First-principles data

## lanthanum orthotellurate (P21)
HSE06 results
theoretical E_g: 5.0 eV
experiment: La2TeO6 (P212121): band gap = 4.3 eV (powder, diffuse reflectance)

## BiSc4IrSb4I30 (P1)
HSE06 results
theoretical E_g: 2.6 eV

## Na16Si7O20(O2)2 (P1)
HSE06 results
theoretical E_g: 4.2 eV

## Hg5Ga6O14 (Cmc21)
HSE06 results
theoretical E_g: 1.5 eV

## Cs3ZnBr5 (I4/mcm)
r2SCAN results
theoretical E_g: 4.4 eV

## Ba2GeSiN4 (Cmc21)
HSE06 results
theoretical E_g: 3.8 eV

## KSr3Ir2Ta2O12 (P42/n)
PBEsol results
theoretical E_g: 0.0 eV

## Mn2GaAl3B2 (Pmmn)
r2SCAN results
theoretical E_g: 0.0 eV

## CaPbCdF6 (P-3m1)
G0W0 with spin-orbit coupling results
theoretical E_g: 5.9 eV

## Be32NiTe32 (R3m)
HSE06 results
theoretical E_g: 2.1 eV

## DyPtIn (P-62m)
r2SCAN results
remark: 4f levels left out
theoretical E_g: 0.0 eV

## Ni2Ga2Ge (P3m1)
r2SCAN results
theoretical E_g: 0.0 eV